α-NiMoO4, Be(Ni) defect (site 1 of 2), 1 in 4 by r2SCAN+rVV10 -> substitution energy -2.5 eV
In2B2As3Sb (Cm, no. 8), In(Sb)^× defect, 48-atom cell, from the pure elements by WC (remark: doubtful: it includes the strain energy of another functional's geometry) -> formation energy -0.5 eV
LaRh2CoGa4 (R-3m), (11-20) surface, 10.4 Å film by HISS -> work function 4.1 eV
RhCo8S8 (I4/mmm), N substituting for S (5-fold site), 1 in 16 by r2SCAN -> density of states within about 0.4 eV of the Fermi level 0.485 states/eV per atom
intermetallic Ba3Pd7In2, (100)-cut slab, about 14 Å thick (on the ordered crystal's own axes), with Mg for the outermost In by r2SCAN (remark: doubtful: a label or description may not fit the structure that was computed) -> work function 3.2 eV
RuIr2Cu2Al4 (I-4m2), (100) surface, 8.1 Å film by HSE06 (remark: doubtful: it includes the strain energy of another functional's geometry) -> surface energy 0.0 J/m²
stibnite Sb2S3 (Pnma) by HSE06+D3(BJ) -> calculated widest gap near the Fermi level 1.816 eV, calculated gap between filled and empty levels 1.816 eV [experiment: band gap = 1.7 eV (antimonite)]
LaY4Al2 (R-3m), (10-11) surface, 13.5 Å film by v2-sregTM -> density of states within about 0.2 eV of the Fermi level 1.403 states/eV per atom
Nb6WZn (I4/mmm), neutral W-on-Zn antisite, 32-atom cell, from the pure elements by r2SCAN -> formation energy -0.6 eV
intermetallic LaAuInGa2 (Imm2, no. 44) by N12 -> density of states within about 0.2 eV of the Fermi level 0.293 states/eV per atom
La3BiO3 (C2/m) by r2SCAN -> lattice constant a 13.92 Å, lattice constant b 4.162 Å, lattice constant c 12.39 Å, density 7.111 g/cm³, mean distance to the nearest neighbour 2.505 Å, β of the conventional cell 118.8 °
Cs2VF6 (cesium vanadium fluoride) (Fm-3m, no. 225), Cr(V) defect, 1 in 4 by PBEsol -> substitution energy 1.4 eV
intermetallic Ag3ZnIn3 (P63/mmc, no. 194), (0001) face, 4.5 Å film by HISS -> calculated band gap 0.0 eV
intermetallic Sc3PtGa5 (P-62m, no. 189), (10-10) face, 11.4 Å film by r2SCAN -> density of states within about 0.2 eV of the Fermi level 0.519 states/eV per atom
ordered Al0.5In0.5Bi2Se4 (P2/m, no. 10) by HSE06 -> calculated band gap 0.0 eV
Bi2TeSe2 (Cm, no. 8) by SevenNet-0+D3(BJ) (machine-learned potential) -> volume 30 Å³ per atom [experiment: Bi2TeSe2 (R-3m): volume = 29.43 Å³/atom (diffraction)]